DFT results

* Fe in Fm-3m: PET-OMat-S (machine-learned potential) volume 10.3 Å³/atom [expt.: volume = 11.58 Å³/atom (diffraction)]
* ordered Ta$_{0.5}$Nb$_{0.5}$N in P3m1, trigonal, +2% strain along the [11$\bar{2}$0] axis, no transverse cell relaxation: AM05 average DOS within approximately ±0.4 eV of the Fermi level 0.202 states/eV per atom
* rutile-type ZrO$_2$, biaxially strained by +2.4% in the (100) plane: PET-OMat-S+D3(BJ) (machine-learned potential) E$_{strain}$ 12.26 meV/atom, direction-averaged in-plane stress σ$_{ip}$ (positive for tension) 6.364 GPa
* ordered W$_{0.25}$Mo$_{0.75}$O$_2$ in P$\bar{6}$m2, hexagonal, uniaxially strained by +2% along [1$\bar{1}$00]: rev-vdW-DF2 mean ε$_{trans}$ -0.537 %
* Li$_8$PbO$_6$ in R$\bar{3}$, rhombohedral, shear strain of +6.75% between the [1$\bar{1}$00] and [0001] directions: DFT-PBEsol E$_{strain}$ 7.841 meV/atom, τ 4.037 GPa
* NaLiCu2O4 in P-1, +1.5% biaxial strain in the (010) plane, other dimensions held: DFT-PBE (remark: doubtful) calculated E$_g$ 0.32 eV
* ordered NiZnSb$_{0.5}$As$_{0.5}$ in P4mm, tetragonal, uniaxially strained by -1% along [001]: DFT-PBEsol mean ε$_{trans}$ 0.332 %
* ordered TiSi$_{0.75}$Ge$_{0.25}$ in Fmmm, orthorhombic: SCAN (remark: doubtful: it includes the strain energy of another functional's geometry) formation enthalpy -0.52 eV per atom
* FeNiSiO$_4$ in Pnma, orthorhombic: DFT-r2SCAN highest spin moment of any atom 3.650 μ_B
* RuWO$_5$ in Amm2, orthorhombic: CHGNet 0.3.0 (machine-learned potential) volume 13.5 Å³/atom
* Cd$_3$Al in P4/mmm, tetragonal: DFT-PBEsol (remark: doubtful) average Fermi velocity 10.12 10⁵ m/s
* GePtS$_2$Se$_2$ in P3m1, trigonal, (0001) biaxial strain, ε$_∥$ = +3%, ε$_⊥$ = 0: PBE+D3(BJ) E$_{strain}$ 19.63 meV/atom, direction-averaged in-plane stress σ$_{ip}$ (positive for tension) 5.117 GPa
* GaAlAsSb in P3m1: DFT (LDA) formation enthalpy -0.20 eV per atom
* Sc$_2$Ge$_2$S$_5$ in P$\bar{3}$m1, trigonal: revPBE calculated E$_g$ 0.95 eV
* 10H-ZnS in P63mc, +2% biaxial strain in the (10-10) plane: DFT-r2SCAN calculated E$_g$ 2.35 eV [expt.: ZnS (phase not stated): band gap = 3.8 eV (n-type)]
* Be$_3$ZnO$_4$ in I$\bar{4}$2m, tetragonal, biaxially strained by +1.5% in the (001) plane: DFT-PBEsol volume 8.1 Å³/atom
* PbBi2Te4 in I-4m2: DFT-PBE formation enthalpy -0.17 eV per atom [expt.: PbBi2Te4 (R-3m): formation enthalpy = -168.5 kJ/mol (298 K)]
* orthorhombic PbCl$_2$: DFT-PBEsol (remark: without LO-TO splitting) maximum zone-center phonon frequency (no LO-TO splitting) 220 cm⁻¹
* ordered ZnS$_{0.75}$Te$_{0.25}$ in Cm, monoclinic, 8 GPa: PBE+D3(BJ) electron effective mass 0.18 m0
* SiC in P$\bar{6}$m2, hexagonal, biaxially strained by +1.2% in the (0001) plane: r2SCAN+rVV10 (remark: without LO-TO splitting) maximum zone-center phonon frequency (no LO-TO splitting) 979 cm⁻¹ [expt.: unstrained SiC (3-layer polytype, F-43m): highest zone-centre phonon = 795 cm⁻¹ (Raman)]
* ordered Ge$_{0.25}$Si$_{0.75}$ in R3m, rhombohedral, biaxially strained by -2.4% in the (0001) plane: DFT-PBEsol (remark: without LO-TO splitting) maximum zone-center phonon frequency (no LO-TO splitting) 514 cm⁻¹ [expt.: Ge0.25Si0.75 (diamond-type random alloy, Fd-3m): highest zone-centre phonon = 502 cm⁻¹ (film, 300 K, Raman scattering)]
* Bi$_3$SbTe$_6$, 2D form: PBE0@PBE calculated lowest direct bandgap 2.156 eV
* Cd$_2$HgSTe$_2$ in Imm2, orthorhombic: DFT-HSE06 calculated E$_g$ 0.66 eV
* GeHf$_2$N$_4$ in P2$_1$/m, monoclinic: DFT-PBE calculated E$_g$ 1.48 eV